Within DFT (r2SCAN), ZrTiB4 (P6/mmm) is found to have a calculated bandgap energy of 0.0 eV. glaserite-type K3Na(SeO4)2 (P-3m1) was studied in hybrid DFT (HSE06), where its calculated bandgap energy equals 6.0 eV. orthorhombic ZrIr (Cmcm) was studied in DFT (r2SCAN), where its calculated bandgap energy equals 0.0 eV. Within hybrid DFT (HSE06), K2Pb2O3 (I213) is found to have a calculated bandgap energy of 2.3 eV. Within DD-RSH-CAM, monoclinic monocalcium aluminate (CaAl2O4) (P21/m) is found to have a calculated bandgap energy of 8.8 eV. Within hybrid DFT (HSE06), orthorhombic Ag8Se (Cmmm) is found to have a calculated bandgap energy of 0.0 eV. tetragonal Mg2GeSiN4 (I-42m) was studied in DFT (r2SCAN), where its calculated bandgap energy equals 2.7 eV. Within hybrid DFT (HSE06), pyrochlore Sc2Si2O7 (Fd-3m) is found to have a calculated bandgap energy of 5.7 eV. monoclinic Mg4FeO5 (C2/m) was studied in r²SCAN+U, where its calculated bandgap energy equals 2.4 eV. ZnSnO2 (C2/m) was studied in r²SCANh, where its calculated bandgap energy equals 2.5 eV. Fe4Ni (C2/m) was studied in DFT-PBEsol, where its calculated bandgap energy equals 0.0 eV. Within hybrid DFT (HSE06), PbCl2-type barium bromochloride (Pnma) is found to have a calculated bandgap energy of 6.0 eV. Within DFT (r2SCAN), orthorhombic Er3Ag2Ga9 (Immm) (remark: 4f levels left out) is found to have a calculated bandgap energy of 0.0 eV. Within hybrid DFT (HSE06), monoclinic Lu2Mo4O15 (P21/c) is found to have a calculated bandgap energy of 4.8 eV. Within hybrid DFT (HSE06), triclinic sodium orthostannate (Na4SnO4) (P-1) is found to have a calculated bandgap energy of 3.8 eV. Within GW (G0W0@HSE06), Ca2MgHgS4 (I-42m) is found to have a calculated bandgap energy of 3.8 eV. HoCrO3 (Pnma) was studied in DFT (r2SCAN) (remark: 4f levels left out), where its calculated bandgap energy equals 2.5 eV. Experimentally, HoCrO3 (Pnma) has a band gap of 3.29 eV (powder, UV-Vis diffuse reflectance). Within DFT (r2SCAN), tetragonal MnCo5Ga2 (P4/mmm) is found to have a calculated bandgap energy of 0.0 eV. Within DFT (r2SCAN), orthorhombic AuAl (Pnma) is found to have a calculated bandgap energy of 0.0 eV. When AuAl (phase not stated) is measured, the band gap is 0 eV (metallic, no gap). Within hybrid DFT (HSE06), orthorhombic magnesium metaborate (MgB2O4) (Pbcn) is found to have a calculated bandgap energy of 7.1 eV. Within hybrid DFT (HSE06), orthorhombic BaO3 (Aea2) is found to have a calculated bandgap energy of 4.5 eV. Within hybrid DFT (HSE06), HfSbTe (Immm) is found to have a calculated bandgap energy of 0.0 eV. Cu2CdGeTe3Se (Cm) was studied in hybrid DFT (HSE06), where its calculated bandgap energy equals 0.6 eV. Within hybrid DFT (HSE06), monoclinic strontium tellurite (SrTeO3) (P21/c) is found to have a calculated bandgap energy of 5.0 eV.